At the PBEsol level, tetragonal AgZnGa6 intermetallic (P4/mmm) shows an atomic volume of 17.0 Å^3/atom.

According to PET-OMat-S (machine-learned potential), tetragonal zinc nickel gold nitride (ZnNi2AuN) (P4/mmm) has an atomic volume of 12.0 Å^3/atom.

At the r²SCAN level, Cu2AlGaO4 (P-3m1) (1 + 1 superlattice) shows an atomic volume of 10.4 Å^3/atom.

According to r²SCAN, monoclinic Ag2ZnTiS3Te (Cm) has an atomic volume of 23.6 Å^3/atom.

Experimentally, PbO2 (P42/mnm) has a volume of 13.87 Å³/atom (diffraction). According to HSE06, tetragonal lead oxide (PbO2) (I4_1/amd) has an atomic volume of 15.7 Å^3/atom.

Experiment gives ZrO2 (P21/c) a volume of 11.70 Å³/atom (diffraction). According to PET-MAD-S 1.6 (machine-learned potential), rutile-type ZrO2 (P4_2/mnm) has an atomic volume of 12.9 Å^3/atom.

According to HSE06, tetragonal KLiAgVTe4 (I-4) has an atomic volume of 33.2 Å^3/atom.

According to PBEsol, orthorhombic tin germanide (SnGe2) (Pnnm) has an atomic volume of 23.0 Å^3/atom.

According to mBEEF, cubic PdIn intermetallic (Pm-3m) (+1.6% [110] uniaxial strain) has an atomic volume of 17.3 Å^3/atom.

At the SevenNet-0 (machine-learned potential) level, monoclinic TaCrIr10 intermetallic (C2/m) shows an atomic volume of 14.7 Å^3/atom.

At the r2SCAN+SOC level, tetragonal RuAuZn2 intermetallic (P4/mmm) shows an atomic volume of 14.2 Å^3/atom.

According to PBEsol, tetragonal Ti3ZnAlIn intermetallic (I4/mmm) has an atomic volume of 16.3 Å^3/atom.

According to HSE06, tetragonal Li2GeMoN4 (I-4) has an atomic volume of 11.8 Å^3/atom.

In the lab, CdGeP2 (I-42d) shows a volume of 22.15 Å³/atom (diffraction). At the optB88-vdW level, chalcopyrite CdGeP2 (I-42d) shows an atomic volume of 23.5 Å^3/atom.

At the HSE06 level, tetragonal BeCuAgGeSe4 (I-4) shows an atomic volume of 21.8 Å^3/atom.

In experiments on NaGaH4 (Cmcm), the volume is 13.32 Å³/atom (diffraction). According to PBEsol, orthorhombic sodium gallium hydride (NaGaH4) (Cmcm) has an atomic volume of 12.8 Å^3/atom.